| compound | space group | system | experiment | functional | calculated smallest valence-to-conduction band separation at the same k-point [eV] |
|---|---|---|---|---|---|
| KI | Fm-3m | - | band gap = 6.3 eV (rocksalt, 80 K, direct, Γ15(3/2)-Γ1 interband threshold, optical absorption) | vdW-DF2 | 3.57 |
| argyrodite-type Ag7AsS6 | - | - | - | r²SCAN | 0.83 |
| AlH3 | R-3c | - | optical gap = 3.72 eV (powder, UV-vis diffuse reflectance absorption edge) | PBE | 2.24 |
| lillianite (Pb3Bi2S6) | - | - | - | LDA | 0.51 |
| ferroelectric strontium bismuth niobium oxide | - | at the r2SCAN geometry | band gap = 3.43 eV (orthorhombic) | HISS | 4.18 |
| SCOC | I4/mmm, no. 139 | - | - | HSE06+D3 | 3.60 |
| calcium metagermanate perovskite | Pnma, no. 62 | - | - | revPBE+D3 | 2.39 |
| Ba3Ta2Se9 | P21/c, no. 14 | - | band gap = 1.6 eV (monoclinic Ba3TM2Se9 type, powder, 298 K, UV-vis diffuse reflectance) | PBE0 | 2.58 |
| tetragonal strontium tungsten oxide | - | at the r2SCAN geometry | - | DD-RSH-CAM with spin-orbit coupling | 7.89 |
| zincospiroffite (Zn2Te3O8) | - | - | - | r2SCAN0 | 5.91 |
| B2 caesium chloride | - | - | band gap = 8.3 eV | PBE0 | 7.15 |
| BaGa2Ge2O8 | P21/c, no. 14 | - | - | HSE06+D3 | 5.39 |
| RbSn2Br5 | I4/mcm, no. 140 | - | optical gap = 3.2 eV (powder, optical spectroscopy) | HSEsol | 3.21 |
| wurtzite-derived zinc silicon nitride | - | at the r2SCAN geometry | - | HSE06 with spin-orbit coupling | 5.17 |
| rhombohedral bismuth(III) iodide | R-3, no. 148 | structure relaxed with r2SCAN+rVV10 | smallest direct gap = 1.96 eV (single crystal, spectroscopic ellipsometry) | r2SCANh | 3.23 |
| alpha-BaZn2As2 | Pnma, no. 62 | at the r2SCAN geometry | - | r2SCANh | 0.95 |